{"compound": "(1 0 1)-oriented Zr₈Au surface", "space_group": "I4/mmm", "system": "11.6 Å thick film", "method": "r2SCAN meta-GGA", "calculated band gap E_g [eV]": 0.00}
{"compound": "CdZn₂STe₂", "space_group": "C222", "method": "DFT-LDA", "calculated band gap E_g [eV]": 0.00}
{"compound": "ordered Sn₀.₂₅Si₀.₇₅", "space_group": "P4̄m2", "system": "neutral tin self-interstitial, supercell of 32 atoms", "method": "DFT (PBEsol)", "calculated electronic gap between occupied and empty levels [eV]": 0.000}
{"compound": "Ba3SrZr2S4Te4", "space_group": "Amm2", "method": "HSE06 hybrid DFT", "mean Sr–neighbor distance (9 nearest neighbors) [Å]": 3.475}
{"compound": "zinc-blende ZnS", "space_group": "F-43m", "method": "Stillinger-Weber (force field)", "V/N [Å³ per atom]": 19.7, "measured": "volume 20.51 Å³/atom (diffraction)"}
{"compound": "YSn", "space_group": "P21/m", "method": "r2SCAN meta-GGA", "Debye temperature (elastic) [K]": 268.1}
{"compound": "Rh₄AlGa₃Ge₂", "space_group": "Cm", "method": "r2SCAN meta-GGA", "density of states within about 0.4 eV of the Fermi energy [states/eV per atom]": 0.436, "ΔE_mix vs. P3̄m1 Rh₂Ga₂Ge and P3̄m1 Rh₂Al₂Ge [meV per atom]": -2.049}
{"compound": "CaCl2", "space_group": "P42/mnm", "system": "(101) surface, 10.4 Å film", "method": "vdW-DF", "remark": "doubtful: the cells may differ in a second way, such as a distortion that only some of them made, so their differences needn't come from the stated change", "surface formation energy [J/m2]": 0.41}
{"compound": "(1 0 0)-oriented InCrO₃ surface", "space_group": "Pnma", "system": "8.0 Å thick film", "method": "PET-OMat-S (machine-learned potential)", "remark": "not the ground state", "surface formation energy [J/m2]": 1.42}
{"compound": "Rb₂In₂As₂O", "space_group": "C2/m", "system": "oxygen-site nitrogen, 1 of 4 replaced", "method": "r2SCAN meta-GGA", "total spin magnetic moment of the cell [μ_B]": 1, "maximum site-projected spin moment [μ_B]": 0.544}
{"compound": "(1 1 0)-oriented LaSO surface", "space_group": "Cmce", "system": "10.7 Å thick film", "method": "r2SCAN meta-GGA", "mean NN distance [Å]": 2.217, "film thickness (nucleus to nucleus) [Å]": 9.969, "shortest interatomic contact [Å]": 2.090}
{"compound": "(1 1 0)-oriented Ir₅Co₄ surface", "space_group": "I4/mmm", "system": "11.0 Å thick film", "method": "r2SCAN meta-GGA", "remark": "not the ground state", "surface formation energy [J/m2]": 2.74}
{"compound": "Ni₆BSi₂", "space_group": "P31m", "system": "neutral nickel vacancy (13-fold site), supercell of 27 atoms", "method": "r2SCAN meta-GGA", "density of states within about 0.4 eV of the Fermi energy [states/eV per atom]": 0.453}
{"compound": "(1 0 0)-oriented AgCd₂GaSe₄ surface", "space_group": "I4̄2m", "system": "12.0 Å thick film", "method": "HISS", "remark": "doubtful: it includes the strain energy of another functional's geometry", "surface formation energy [J/m2]": 0.57}
{"compound": "TaMo₈", "space_group": "I4/mmm", "method": "EAM (force field)", "B_0 [GPa]": 255}
{"compound": "(1 0 0)-oriented MgPd₅Zn₂ surface", "space_group": "I4/mmm", "system": "4.1 Å thick film", "method": "r2SCAN meta-GGA", "surface formation energy [J/m2]": 1.46}
{"compound": "Mg₂Pd₈Zn", "space_group": "P4/mmm", "method": "r2SCAN meta-GGA", "length of lattice vector a [Å]": 3.969, "lattice parameter c [Å]": 10.84}
{"compound": "Ti₅O₂", "space_group": "C2/c", "method": "r2SCAN meta-GGA", "formation energy per atom [eV atom⁻¹]": -1.72}
{"compound": "(0 0 1)-oriented Pb₂RuBiO₆ surface", "space_group": "P2₁/c", "system": "4.2 Å thick film", "method": "SevenNet-l3i5 (machine-learned potential)", "remark": "not the ground state", "surface formation energy [J/m2]": 0.61}
{"compound": "weissbergite (TlSbS₂)", "space_group": "P1̄", "system": "sulfur-site tellurium (site 4 of 4), 1 of 16 replaced", "method": "HSE06 hybrid DFT", "remark": "doubtful: it includes the strain energy of another functional's geometry", "energy of substitution [eV]": 0.45}
{"compound": "BaPtP₂", "space_group": "P2/m", "system": "neutral platinum-on-phosphorus antisite, supercell of 32 atoms", "method": "r2SCAN+SOC", "density of states within about 0.4 eV of the Fermi energy [states/eV per atom]": 0.180}
{"compound": "In₂Al₃P₂As₃", "space_group": "Cm", "system": "phosphorus-site sulfur (next to 4 Al), 1 of 6 replaced", "method": "r2SCAN meta-GGA", "length of lattice vector a [Å]": 7.077, "lattice constant b [Å]": 4.076, "lattice parameter c [Å]": 16.78, "average distance from the impurity site to the 4 nearest atoms [Å]": 2.501, "volumetric strain based on volume per atom [%]": -0.008}
{"compound": "Ge₅Se₆", "space_group": "C2/m", "method": "mBEEF", "density of states within about 0.4 eV of the Fermi energy [states/eV per atom]": 0.394}
{"compound": "ordered Zr₀.₅Ti₀.₅Se₂", "space_group": "P2/m", "system": "selenium-site germanium (next to 2 Ti and 1 Zr), 1 of 16 replaced", "method": "r2SCAN+D3(BJ)", "energy of substitution [eV]": 3.34}